SnZn4Se4Te in R3m by hybrid DFT (HSE06) → theoretical electronic band gap 1.47 eV
wurtzite zinc selenide by DFT (LDA) (remark: without LO-TO splitting) → highest Γ-point phonon frequency 222 1/cm; vs experiment: ZnSe (zinc blende, F-43m): highest zone-centre phonon 205 cm⁻¹ (powder, 300 K, Raman scattering)
tetragonal ordered Ga₀.₂Al₀.₈N in I-4, No. 82 by rMS-RPBEl → harmonic average of the effective mass of holes over crystal directions 0.610 m_e
tetragonal FeAgO₄ in I-4, No. 82 by optB86b-vdW (remark: doubtful: it includes the strain energy of another functional's geometry) → heat of formation -0.65 eV atom⁻¹
rhombohedral Ba₃Lu₄O₉ in R32, No. 155, -1% biaxial strain parallel to (0001) by DFT (r2SCAN) → a-axis lattice constant 5.939 Å, c 25.03 Å, density ρ 8.184 g/cm3, average nearest-neighbor distance 2.261 Å, shortest Ba–X distance (X in the first shell) 2.680 Å, distance from barium to the furthest atom in its first coordination sphere 2.775 Å
cubic Co₃Ge in Pm-3m, No. 221 by HLE17 → total magnetic moment per atom 1.17 μB per atom
Mg2Zn3Se5 in I-4m2 by DFT (r2SCAN) → electron band mass 0.16 m_e
CsErTe2 in R-3m by HISS (remark: not the ground state; doubtful) → theoretical electronic band gap 2.25 eV
hexagonal Sc₃AgAl₃Ge₂ in P-62m, No. 189 by DFT (r2SCAN) → basal-plane resistivity due to electron-phonon scattering at 300 K 45.83 uOhm cm, phonon-limited resistivity along the c axis at 300 K 91.27 uOhm cm, electron-phonon interaction constant lambda 0.508, conduction-electron mean free path at 300 K 4.061 nm
BC8 silicon, (111) biaxial strain, ε_∥ = +1%, ε_⊥ = 0 by HSEsol → energy difference ΔE with respect to the unstrained lattice 2.555 meV per atom, average in-plane stress (tensile positive) 2.347 GPa
NiAs-type PtSn in P63/mmc, -0.8% biaxial strain in the (11-20) plane by hybrid DFT (HSE06) → V/N 20.0 Å^3/atom; vs experiment: unstrained PtSn (P63/mmc): volume 19.81 Å³/atom (diffraction)
monoclinic ordered CdSiP₀.₅As₁.₅ in C2, No. 5 by DFT (PBEsol) → harmonic average of the effective mass of holes over crystal directions 0.148 m_e, arithmetic mean of the Voigt and Reuss shear moduli 34.23 GPa, Hill Young's modulus E_H 88.44 GPa, isotropic Poisson ratio (VRH) 0.292, longitudinal acoustic velocity (polycrystalline average) 4.895 km s⁻¹, isotropic aggregate V_S 2.653 km s⁻¹
rhombohedral ordered Cs₀.₅K₀.₅Br in R-3m, No. 166, pressure: 2 GPa by HSE12 (remark: without LO-TO splitting) → highest Γ-point phonon frequency 136 1/cm
monoclinic Mg₃ZnHg₂O₆ in Pm, No. 6 by hybrid DFT (HSE06) → mean separation ⟨d⟩ between zinc and its 6 closest neighbors 2.144 Å, mean separation ⟨d⟩ between magnesium and its 6 closest neighbors 2.123 Å
tetragonal Fe₂Ni₃Au in P4/mmm, No. 123 by DFT (PBEsol) (remark: without LO-TO splitting) → highest Γ-point phonon frequency 289 1/cm
monoclinic ordered Sr₂SnTe₀.₅Se₂.₅ in C2/m, No. 12 by hybrid DFT (HSE06) → theoretical electronic band gap 1.85 eV